Relaxed structures from a DFT study of Cl on S's site in ZnS (F-43m)

They can include metastable forms and reference structures, such as a clean host or a free molecule. Learned potentials proposed many of the starting structures, and made any amorphous part.

A periodic cell (ClS26Zn27, charge +1), relaxed in r2SCAN:
54
Lattice="-8.0852 0 8.0852 0 8.0852 8.0852 -8.0852 8.0852 0" pbc="T T T"
Zn -5.389 2.699 2.693
Zn -2.694 5.394 2.701
Zn -0.141 2.843 2.837
Zn -5.264 7.966 2.816
S -4.04 4.038 4.042
S -6.749 6.73 4.047
S -9.436 9.414 4.05
Zn -2.694 2.704 5.391
Zn -10.779 5.397 5.389
Zn -5.38 5.394 5.387
Zn -0.004 5.396 5.392
Zn -8.076 8.093 5.41
Zn -2.692 8.08 5.389
Zn -5.39 10.778 5.412
S -6.754 4.047 6.728
S -9.431 6.737 6.736
S -4.04 6.735 6.737
S -12.12 9.413 6.731
S -6.735 9.43 6.743
S -9.429 12.125 6.738
Zn -5.249 2.838 7.946
Zn -0.115 7.971 7.966
Zn -8.079 5.418 8.087
Zn -2.691 5.396 8.078
Zn -10.757 8.094 8.09
Zn -5.387 8.089 8.084
Zn -8.083 10.784 8.084
Zn -2.717 10.779 8.086
Zn -5.392 13.459 8.089
S -9.439 4.047 9.411
S -12.118 6.729 9.417
S -6.736 6.742 9.431
Cl -14.817 9.407 9.43
S -9.424 9.43 9.432
S -4.044 9.431 9.432
S -6.735 12.12 9.431
S -9.433 14.815 9.447
S -12.116 12.133 9.452
Zn -5.393 5.418 10.774
Zn -8.083 8.09 10.779
Zn -2.713 8.093 10.773
Zn -10.756 10.779 10.776
Zn -8.078 13.458 10.774
S -9.429 6.735 12.126
S -12.118 9.447 12.134
S -6.735 9.431 12.122
S -14.799 12.132 12.137
S -9.433 12.13 12.127
S -12.123 14.821 12.127
Zn -8.082 10.781 13.449
Zn -5.393 8.092 13.451
S -9.436 9.45 14.816
S -12.123 12.129 14.821
S -14.803 14.814 14.818

A periodic cell (ClS26Zn27, charge -1), relaxed in r2SCAN with forces of up to 0.12 eV/Å left:
54
Lattice="-8.0852 0 8.0852 0 8.0852 8.0852 -8.0852 8.0852 0" pbc="T T T"
Zn -7.689 7.65 0.396
Zn -6.043 7.546 2.045
Zn -5.397 2.741 2.684
Zn -0.135 2.954 2.858
S -9.418 9.443 4.035
S -4.029 4.057 4.055
S -6.796 6.707 4.114
Zn -10.766 5.38 5.404
Zn -5.367 5.454 5.376
Zn -8.061 8.116 5.416
Zn -10.778 10.78 5.393
S -6.744 4.106 6.696
S -9.43 6.767 6.742
S -4.026 6.771 6.735
S -9.433 12.134 6.734
S -12.136 9.442 6.752
S -6.722 9.459 6.756
Zn -5.228 2.954 7.948
Zn -8.079 5.428 8.09
Zn -2.709 5.416 8.066
Zn -10.755 8.117 8.11
Zn -5.38 8.098 8.09
Zn -8.067 10.812 8.103
S -9.47 4.105 9.426
S -12.059 6.708 9.375
S -4.045 9.461 9.438
S -6.736 12.17 9.436
S -6.718 6.743 9.451
S -9.412 9.459 9.45
Cl -14.715 10.122 9.54
S -12.055 12.17 9.476
S -9.555 14.742 9.508
Zn -10.794 5.454 10.8
Zn -8.079 8.098 10.791
Zn -2.717 8.107 10.772
Zn -13.453 13.493 10.802
Zn -8.147 13.458 10.845
Zn -10.826 10.715 10.867
S -9.434 6.769 12.143
S -12.16 9.336 12.096
S -6.73 9.463 12.123
S -9.439 12.055 12.19
S -14.778 12.17 12.201
S -12.104 14.842 12.151
Zn -13.388 10.715 13.429
Zn -8.101 5.417 13.462
Zn -5.398 8.108 13.452
Zn -10.734 8.219 13.519
Zn -8.114 10.708 13.566
S -14.744 14.741 14.701
S -12.064 12.054 14.816
S -9.268 9.302 14.988
Zn -10.687 10.71 16.141
Zn -13.409 13.456 16.108

A periodic cell (ClS26Zn27, charge -1), relaxed in r2SCAN:
54
Lattice="-8.0852 0 8.0852 0 8.0852 8.0852 -8.0852 8.0852 0" pbc="T T T"
Zn -5.378 2.694 2.692
Zn -0.168 2.832 2.927
Zn -5.249 7.914 2.91
S -4.008 4.05 4.018
S -6.754 6.63 4.065
S -9.495 9.377 4.075
Zn -2.643 2.73 5.373
Zn -5.338 5.408 5.387
Zn -8.079 8.052 5.368
Zn -2.641 8.076 5.444
Zn -5.382 10.771 5.404
S -6.774 4.164 6.631
S -11.978 9.385 6.602
S -9.444 6.694 6.712
S -4.012 6.714 6.749
S -6.736 9.4 6.726
S -9.417 12.132 6.746
Zn -7.28 0.75 7.577
Zn -5.64 2.415 7.732
Zn -10.747 8.098 8.038
Zn -8.064 5.409 8.064
Zn -5.368 8.073 8.074
Zn -8.077 10.777 8.073
Zn -2.678 10.751 8.078
Zn -5.397 13.475 8.077
Zn -10.825 13.407 8.175
S -12.302 11.931 9.279
S -9.434 14.798 9.338
S -9.409 4.032 9.425
S -6.728 6.728 9.432
S -12.116 6.753 9.411
S -9.42 9.412 9.425
S -4.033 9.418 9.432
S -6.726 12.111 9.426
Cl -15.068 9.187 10.133
Zn -10.857 10.786 10.686
Zn -13.454 13.381 10.688
Zn -8.161 13.5 10.696
Zn -10.733 16.079 10.695
Zn -10.764 5.406 10.752
Zn -8.059 8.1 10.792
S -9.475 12.092 12.042
S -12.117 14.74 12.038
S -9.417 6.73 12.124
S -6.711 9.431 12.132
S -12.081 9.418 12.169
S -14.806 12.145 12.168
Zn -10.782 13.438 13.425
Zn -13.392 16.124 13.419
Zn -8.115 10.823 13.45
Zn -16.158 13.51 13.518
S -9.424 9.446 14.818
S -12.111 12.112 14.835
S -14.756 14.799 14.782

A periodic cell (ClS26Zn27, charge -1), relaxed in r2SCAN with forces of up to 0.13 eV/Å left:
54
Lattice="-8.0852 0 8.0852 0 8.0852 8.0852 -8.0852 8.0852 0" pbc="T T T"
Zn -2.695 0.054 2.736
Zn -5.368 2.741 2.7
Zn -8.043 5.419 2.704
Zn -7.818 10.542 2.956
Zn -6.172 8.886 3.131
S -4.02 4.086 4.031
S -6.771 6.759 4.062
S -9.539 9.427 4.161
Zn -5.381 5.47 5.331
Zn -2.697 2.775 5.396
Zn -10.73 5.387 5.431
Zn -13.436 8.081 5.401
Zn -8.135 8.079 5.429
S -6.719 4.075 6.681
S -4.044 6.764 6.745
S -12.02 9.421 6.682
S -6.741 9.473 6.73
S -9.393 6.688 6.813
S -9.442 12.185 6.77
Zn -5.189 2.86 7.847
Zn -0.114 7.925 7.861
Zn -13.361 5.447 8.139
Zn -2.701 5.449 8.121
Zn -10.796 8.028 8.143
Zn -5.398 8.143 8.071
Zn -8.078 10.822 8.086
Zn -10.682 2.72 8.161
Zn -8.064 5.33 8.156
Cl -14.462 9.124 8.7
S -6.72 6.759 9.43
S -9.414 9.442 9.423
S -4.028 9.447 9.439
S -12.137 12.146 9.444
S -6.715 12.155 9.425
S -12.083 6.734 9.5
S -9.406 14.867 9.453
S -9.22 3.868 9.566
Zn -10.707 5.351 10.669
Zn -5.4 5.439 10.81
Zn -8.083 8.104 10.782
Zn -10.773 10.777 10.777
S -9.446 6.745 12.101
S -6.69 9.423 12.126
S -12.113 9.485 12.128
S -9.411 12.127 12.113
S -12.073 14.805 12.14
S -14.779 12.268 12.226
Zn -10.828 8.1 13.413
Zn -8.062 10.772 13.443
Zn -8.122 5.441 13.463
Zn -13.424 10.864 13.489
S -9.447 9.434 14.774
S -14.777 14.737 14.779
S -12.043 12.113 14.884

A periodic cell (ClS63Zn64, charge +1), relaxed in r2SCAN:
128
Lattice="-10.7802 0 10.7802 0 10.7802 10.7802 -10.7802 10.7802 0" pbc="T T T"
Zn -5.398 2.701 2.7
Zn -8.081 5.384 2.699
Zn -2.711 5.406 2.697
Zn -5.381 8.075 2.698
Zn -0.146 2.844 2.842
Zn -7.957 10.655 2.821
S -4.038 4.04 4.043
S -6.737 6.739 4.043
S -9.451 9.43 4.046
S -12.133 12.108 4.048
Zn -8.08 2.701 5.382
Zn -2.71 2.697 5.405
Zn -5.389 5.391 5.392
Zn -0.002 5.407 5.406
Zn -13.476 8.085 5.391
Zn -8.082 8.075 5.4
Zn -2.697 8.084 5.392
Zn -10.777 10.783 5.422
Zn -5.379 10.777 5.402
Zn -8.086 13.474 5.422
S -6.737 4.04 6.742
S -9.438 6.738 6.735
S -4.042 6.735 6.738
S -12.129 9.429 6.739
S -6.737 9.43 6.734
S -14.822 12.119 6.737
S -9.432 12.127 6.749
S -12.127 14.821 6.734
Zn -5.375 2.697 8.07
Zn -13.477 5.393 8.083
Zn -8.083 5.406 8.069
Zn -2.696 5.391 8.084
Zn -16.169 8.085 8.084
Zn -10.778 8.088 8.087
Zn -5.388 8.084 8.084
Zn -0.003 8.076 8.076
Zn -13.472 10.782 8.088
Zn -8.08 10.776 8.092
Zn -2.705 10.777 8.075
Zn -10.785 13.481 8.093
Zn -5.392 13.473 8.087
Zn -8.087 16.168 8.088
S -9.453 4.049 9.426
S -12.13 6.739 9.43
S -6.737 6.732 9.433
S -14.821 9.429 9.431
S -9.434 9.431 9.432
S -4.039 9.43 9.433
S -17.512 12.108 9.426
S -12.128 12.125 9.433
S -6.737 12.127 9.433
S -14.826 14.821 9.433
S -9.431 14.821 9.433
S -12.128 17.519 9.432
Zn -7.939 2.843 10.635
Zn -0.122 10.66 10.656
Zn -10.778 5.426 10.782
Zn -5.374 5.407 10.778
Zn -13.474 8.088 10.782
Zn -8.08 8.094 10.774
Zn -2.704 8.076 10.777
Zn -16.138 10.784 10.782
Zn -10.778 10.783 10.782
Zn -5.397 10.776 10.775
Zn -13.468 13.481 10.775
Zn -8.087 13.474 10.782
Zn -2.727 13.475 10.781
Zn -10.785 16.164 10.775
Zn -5.393 16.168 10.782
Zn -8.086 18.837 10.781
S -12.134 4.049 12.107
S -14.826 6.738 12.123
S -9.433 6.749 12.128
S -17.513 9.429 12.108
S -12.128 9.431 12.126
S -6.737 9.431 12.129
Cl -20.21 12.119 12.128
S -14.811 12.127 12.129
S -9.432 12.126 12.128
S -4.053 12.127 12.127
S -17.511 14.83 12.148
S -12.127 14.821 12.129
S -6.737 14.821 12.127
S -14.819 17.519 12.133
S -9.433 17.507 12.128
S -12.13 20.211 12.147
Zn -8.088 5.426 13.473
Zn -10.786 8.094 13.481
Zn -5.392 8.088 13.473
Zn -13.468 10.775 13.48
Zn -8.087 10.782 13.474
Zn -2.727 10.784 13.472
Zn -16.139 13.475 13.474
Zn -10.779 13.474 13.473
Zn -13.472 16.169 13.473
Zn -10.778 18.838 13.473
S -12.128 6.732 14.823
S -14.826 9.43 14.823
S -9.431 9.431 14.823
S -17.513 12.147 14.828
S -12.128 12.127 14.823
S -6.737 12.125 14.823
S -20.192 14.829 14.83
S -14.82 14.824 14.825
S -9.434 14.821 14.823
S -17.516 17.518 14.825
S -12.129 17.515 14.825
S -14.824 20.21 14.824
Zn -8.087 8.088 16.168
Zn -10.785 10.776 16.163
Zn -5.393 10.782 16.167
Zn -13.473 13.473 16.168
Zn -16.169 16.173 16.172
Zn -10.778 16.169 16.167
S -12.128 9.43 17.521
S -14.822 12.129 17.519
S -9.433 12.127 17.506
S -17.515 14.824 17.52
S -12.131 14.824 17.515
S -20.208 17.519 17.522
S -14.822 17.518 17.517
S -17.516 20.209 17.516
Zn -8.088 10.783 18.833
Zn -10.78 13.475 18.832
S -12.131 12.148 20.209
S -14.825 14.824 20.21
S -17.516 17.515 20.211
S -20.193 20.21 20.21

A periodic cell (ClS63Zn64, charge -1), relaxed in r2SCAN:
128
Lattice="-10.7802 0 10.7802 0 10.7802 10.7802 -10.7802 10.7802 0" pbc="T T T"
Zn -2.709 0.034 2.725
Zn -5.397 2.701 2.696
Zn -8.091 5.404 2.689
Zn -10.763 8.106 2.705
Zn -10.544 13.233 2.999
Zn -8.886 11.572 3.146
S -4.064 4.066 4.036
S -6.747 6.759 4.018
S -9.481 9.439 4.072
S -12.281 12.112 4.175
Zn -8.086 2.701 5.388
Zn -2.768 2.741 5.433
Zn -5.411 5.428 5.361
Zn -0.037 5.462 5.425
Zn -13.477 8.08 5.399
Zn -8.097 8.117 5.353
Zn -10.847 10.765 5.421
S -6.734 4.061 6.72
S -9.445 6.759 6.717
S -4.062 6.758 6.731
S -6.753 9.447 6.731
S -9.456 12.153 6.729
S -12.155 9.397 6.792
S -14.83 12.112 6.752
S -12.159 14.859 6.754
Zn -5.35 2.724 8.044
Zn -8.089 5.435 8.04
Zn -0.023 8.049 8.041
Zn -13.468 5.38 8.103
Zn -2.717 5.426 8.095
Zn -16.161 8.073 8.1
Zn -10.795 8.055 8.116
Zn -5.41 8.106 8.073
Zn -18.856 10.769 8.085
Zn -13.492 10.769 8.114
Zn -8.11 10.805 8.062
Zn -10.798 13.495 8.073
Zn -8.075 16.183 8.109
S -17.407 12.105 9.343
S -9.437 4.081 9.378
S -6.746 6.75 9.429
S -9.442 9.441 9.427
S -4.054 9.439 9.43
S -12.137 12.141 9.434
S -6.748 12.133 9.429
S -14.831 14.844 9.438
S -9.446 14.83 9.436
S -12.144 17.534 9.443
S -12.109 6.684 9.477
S -14.818 9.409 9.452
Zn -7.885 2.842 10.521
Zn -0.133 10.594 10.533
Zn -16.142 5.387 10.781
Zn -5.399 5.41 10.786
Zn -18.794 8.121 10.833
Zn -13.476 8.056 10.784
Zn -8.101 8.097 10.773
Zn -2.701 8.112 10.792
Zn -16.208 10.711 10.831
Zn -10.796 10.786 10.774
Zn -5.399 10.796 10.775
Zn -13.492 13.478 10.783
Zn -8.092 13.489 10.776
Zn -10.779 16.191 10.785
Zn -13.406 2.703 10.852
Zn -10.789 5.318 10.853
Cl -19.931 11.862 11.364
S -14.776 6.685 12.144
S -9.44 6.745 12.123
S -12.136 9.432 12.122
S -6.742 9.437 12.122
S -14.837 12.128 12.119
S -9.44 12.131 12.121
S -4.049 12.131 12.128
S -17.536 14.828 12.123
S -12.131 14.825 12.121
S -6.739 14.827 12.123
S -14.824 17.528 12.127
S -9.435 17.532 12.125
S -12.125 20.244 12.133
S -11.97 3.881 12.248
S -17.552 9.466 12.175
Zn -13.393 5.308 13.449
Zn -16.192 8.102 13.387
Zn -8.108 5.412 13.489
Zn -10.788 8.092 13.474
Zn -5.395 8.092 13.477
Zn -13.492 10.786 13.468
Zn -8.091 10.785 13.47
Zn -16.188 13.459 13.479
Zn -10.787 13.48 13.472
Zn -13.477 16.172 13.473
S -12.15 6.756 14.814
S -14.847 9.435 14.795
S -9.431 9.431 14.824
S -12.133 12.128 14.819
S -6.741 12.123 14.825
S -17.525 12.168 14.837
S -14.83 14.829 14.81
S -9.437 14.824 14.82
S -17.504 17.52 14.82
S -12.136 17.522 14.813
S -14.827 20.199 14.822
S -20.192 14.978 14.936
Zn -13.512 8.105 16.138
Zn -16.206 10.788 16.128
Zn -10.787 10.78 16.166
Zn -18.849 13.54 16.178
Zn -13.488 13.483 16.159
Zn -16.167 16.17 16.179
Zn -10.788 16.18 16.162
Zn -18.857 18.865 16.169
Zn -16.169 21.554 16.172
S -12.147 9.426 17.499
S -14.848 12.134 17.493
S -9.425 12.116 17.512
S -12.13 14.82 17.507
S -20.196 17.524 17.529
S -14.81 17.501 17.53
S -17.503 20.196 17.519
S -17.488 14.842 17.565
Zn -13.519 10.784 18.82
Zn -10.774 13.468 18.843
Zn -16.145 13.485 18.891
S -20.19 20.102 20.128
S -12.167 12.128 20.16
S -17.5 17.508 20.231
S -14.776 14.796 20.253

A periodic cell (ClS26Zn27, charge -1), relaxed in r2SCAN:
54
Lattice="-8.0852 0 8.0852 0 8.0852 8.0852 -8.0852 8.0852 0" pbc="T T T"
Zn -5.383 5.391 0.053
Zn -2.732 0.026 2.708
Zn -5.391 2.723 2.732
Zn -8.036 5.488 2.727
Zn -2.727 5.404 2.774
Zn -0.262 2.906 2.896
S -6.64 6.909 3.916
S -4.078 4.062 4.099
S -9.505 9.442 4.117
Zn -5.391 0.045 5.422
Zn -10.758 5.428 5.402
Zn -5.518 5.446 5.387
Zn -8.026 8.106 5.353
Zn -2.738 8.068 5.424
Zn -8.094 13.494 5.449
Zn -2.782 2.708 5.476
Zn -8.023 2.799 5.455
Zn -5.4 10.796 5.46
S -9.367 6.753 6.713
S -6.661 4.038 6.791
S -4.082 6.734 6.76
S -12.123 9.393 6.782
S -6.761 9.451 6.792
S -9.461 12.135 6.779
Zn -0.256 7.96 7.926
Zn -8.026 5.369 8.04
Zn -10.761 2.737 8.096
Zn -2.792 5.357 8.117
Zn -10.757 8.031 8.083
Zn -5.398 8.095 8.118
Zn -8.133 10.786 8.143
Zn -13.073 9.996 8.899
Cl -7.567 1.645 9.195
S -9.5 4.165 9.446
S -12.053 6.635 9.434
S -4.044 9.467 9.441
S -9.506 14.796 9.449
S -6.759 6.754 9.468
S -9.471 9.432 9.484
S -12.145 12.126 9.5
S -6.757 12.133 9.465
Zn -13.248 8.351 10.569
Zn -5.398 5.403 10.786
Zn -8.101 8.112 10.818
Zn -10.779 10.841 10.88
S -9.434 6.738 12.181
S -6.744 9.45 12.156
S -14.839 12.138 12.173
S -9.373 12.196 12.15
S -12.15 14.833 12.156
S -12.074 9.502 12.288
S -9.5 9.476 14.737
S -12.13 12.167 14.837
S -14.823 14.839 14.876

A periodic cell (ClS26Zn27, charge +1), relaxed in HSE06:
54
Lattice="-8.0852 0 8.0852 0 8.0852 8.0852 -8.0852 8.0852 0" pbc="T T T"
Zn -5.389 2.699 2.693
Zn -2.694 5.394 2.701
Zn -0.141 2.843 2.837
Zn -5.264 7.966 2.816
S -4.04 4.038 4.042
S -6.749 6.73 4.047
S -9.436 9.414 4.05
Zn -2.694 2.704 5.391
Zn -10.779 5.397 5.389
Zn -5.38 5.394 5.387
Zn -0.004 5.396 5.392
Zn -8.076 8.093 5.41
Zn -2.692 8.08 5.389
Zn -5.39 10.778 5.412
S -6.754 4.047 6.728
S -9.431 6.737 6.736
S -4.04 6.735 6.737
S -12.12 9.413 6.731
S -6.735 9.43 6.743
S -9.429 12.125 6.738
Zn -5.249 2.838 7.946
Zn -0.115 7.971 7.966
Zn -8.079 5.418 8.087
Zn -2.691 5.396 8.078
Zn -10.757 8.094 8.09
Zn -5.387 8.089 8.084
Zn -8.083 10.784 8.084
Zn -2.717 10.779 8.086
Zn -5.392 13.459 8.089
S -9.439 4.047 9.411
S -12.118 6.729 9.417
S -6.736 6.742 9.431
Cl -14.817 9.407 9.43
S -9.424 9.43 9.432
S -4.044 9.431 9.432
S -6.735 12.12 9.431
S -9.433 14.815 9.447
S -12.116 12.133 9.452
Zn -5.393 5.418 10.774
Zn -8.083 8.09 10.779
Zn -2.713 8.093 10.773
Zn -10.756 10.779 10.776
Zn -8.078 13.458 10.774
S -9.429 6.735 12.126
S -12.118 9.447 12.134
S -6.735 9.431 12.122
S -14.799 12.132 12.137
S -9.433 12.13 12.127
S -12.123 14.821 12.127
Zn -8.082 10.781 13.449
Zn -5.393 8.092 13.451
S -9.436 9.45 14.816
S -12.123 12.129 14.821
S -14.803 14.814 14.818

A periodic cell (ClS26Zn27, charge -1), relaxed in HSE06:
54
Lattice="-8.0852 0 8.0852 0 8.0852 8.0852 -8.0852 8.0852 0" pbc="T T T"
Zn -2.703 0.052 2.738
Zn -5.369 2.725 2.705
Zn -8.045 5.421 2.695
Zn -7.83 10.56 2.968
Zn -6.169 8.877 3.136
S -4.019 4.091 4.014
S -6.764 6.755 4.064
S -9.534 9.42 4.162
Zn -5.37 5.462 5.332
Zn -8.063 2.701 5.364
Zn -2.706 2.769 5.388
Zn -10.736 5.379 5.425
Zn -13.441 8.09 5.402
Zn -8.131 8.072 5.429
S -6.723 4.091 6.683
S -4.04 6.77 6.742
S -12.015 9.41 6.696
S -6.733 9.469 6.716
S -9.402 6.685 6.811
S -9.449 12.171 6.766
Zn -5.195 2.856 7.85
Zn -0.105 7.929 7.866
Zn -2.697 5.448 8.114
Zn -5.399 8.143 8.07
Zn -8.068 10.816 8.077
Zn -10.678 2.712 8.152
Zn -8.067 5.33 8.161
Zn -13.375 5.442 8.152
Zn -10.789 8.024 8.156
Cl -14.466 9.128 8.7
S -6.714 6.759 9.43
S -4.027 9.448 9.434
S -9.414 9.46 9.422
S -12.124 12.149 9.435
S -6.715 12.14 9.437
S -12.097 6.742 9.511
S -9.42 14.873 9.453
S -9.238 3.876 9.553
Zn -10.7 5.36 10.67
Zn -5.388 5.437 10.804
Zn -8.086 8.104 10.773
Zn -10.776 10.78 10.78
S -9.435 6.748 12.108
S -6.711 9.423 12.127
S -12.123 9.475 12.123
S -9.407 12.136 12.103
S -12.082 14.808 12.149
S -14.762 12.269 12.227
Zn -10.821 8.101 13.41
Zn -8.116 5.428 13.469
Zn -13.416 10.864 13.493
S -9.442 9.43 14.768
S -14.768 14.741 14.775
S -12.048 12.126 14.897

A periodic cell (ClS26Zn27, charge +1), relaxed in DD-RSH-CAM:
54
Lattice="-8.0852 0 8.0852 0 8.0852 8.0852 -8.0852 8.0852 0" pbc="T T T"
Zn -5.385 2.699 2.696
Zn -0.12 2.82 2.817
Zn -5.285 7.986 2.797
S -4.035 4.044 4.045
S -6.754 6.737 4.04
S -9.429 9.409 4.042
Zn -10.779 5.394 5.388
Zn -5.391 5.395 5.387
Zn -8.075 8.093 5.414
Zn -10.778 10.777 5.389
Zn -5.391 10.779 5.413
S -6.758 4.042 6.736
S -9.433 6.736 6.732
S -4.037 6.732 6.736
S -12.124 9.41 6.739
S -6.733 9.432 6.745
S -9.434 12.127 6.734
Zn -5.271 2.816 7.964
Zn -0.096 7.989 7.984
Zn -8.08 5.421 8.087
Zn -10.753 8.092 8.091
Zn -5.386 8.086 8.083
Zn -8.085 10.786 8.082
Zn -2.717 10.778 8.086
Zn -10.775 13.48 8.088
Zn -5.394 13.455 8.088
S -9.43 4.042 9.409
S -12.128 6.737 9.413
S -6.734 6.742 9.433
Cl -14.818 9.42 9.433
S -9.423 9.433 9.433
S -4.047 9.431 9.43
S -6.734 12.118 9.433
S -12.125 12.125 9.452
S -9.426 14.825 9.45
Zn -10.779 5.395 10.775
Zn -5.39 5.419 10.775
Zn -8.085 8.086 10.78
Zn -2.717 8.093 10.772
Zn -10.754 10.78 10.777
Zn -8.078 13.456 10.773
S -9.431 6.731 12.13
S -12.125 9.45 12.127
S -6.737 9.431 12.119
S -14.798 12.127 12.128
S -9.43 12.13 12.129
S -12.123 14.823 12.13
Zn -5.395 8.094 13.45
Zn -8.08 10.778 13.45
Zn -10.777 8.088 13.475
Zn -16.164 13.48 13.478
S -9.428 9.449 14.823
S -12.123 12.129 14.82
S -14.801 14.824 14.825

A periodic cell (ClS26Zn27, charge -1), relaxed in DD-RSH-CAM with forces of up to 0.12 eV/Å left:
54
Lattice="-8.0852 0 8.0852 0 8.0852 8.0852 -8.0852 8.0852 0" pbc="T T T"
Zn -2.7 0.05 2.73
Zn -5.374 2.728 2.698
Zn -8.05 5.407 2.697
Zn -7.821 10.547 2.957
Zn -6.13 8.841 3.111
S -4.022 4.08 4.023
S -6.766 6.747 4.06
S -9.536 9.426 4.154
Zn -5.365 5.459 5.332
Zn -8.062 2.703 5.361
Zn -2.695 2.774 5.394
Zn -10.742 5.389 5.432
Zn -13.447 8.073 5.418
Zn -8.134 8.071 5.42
S -6.72 4.089 6.679
S -4.033 6.765 6.741
S -12.023 9.416 6.686
S -6.735 9.467 6.707
S -9.405 6.693 6.825
S -9.443 12.185 6.771
Zn -5.199 2.853 7.86
Zn -0.105 7.944 7.871
Zn -2.695 5.447 8.126
Zn -5.4 8.139 8.062
Zn -8.07 10.808 8.068
Zn -10.677 2.715 8.164
Zn -8.063 5.323 8.161
Zn -13.363 5.447 8.164
Zn -10.808 8.029 8.156
Cl -14.472 9.136 8.69
S -6.72 6.768 9.424
S -9.406 9.445 9.416
S -4.034 9.447 9.433
S -6.721 12.144 9.42
S -12.13 12.155 9.446
S -12.121 6.778 9.544
S -9.409 14.873 9.455
S -9.233 3.881 9.567
Zn -10.718 5.356 10.671
Zn -5.393 5.447 10.802
Zn -8.075 8.108 10.785
Zn -10.764 10.777 10.768
S -9.438 6.743 12.096
S -6.692 9.427 12.136
S -12.105 9.479 12.119
S -9.423 12.139 12.113
S -12.082 14.815 12.145
S -14.767 12.268 12.216
Zn -10.811 8.095 13.409
Zn -8.117 5.426 13.464
Zn -13.418 10.858 13.484
S -9.451 9.446 14.768
S -14.777 14.728 14.793
S -12.047 12.123 14.898
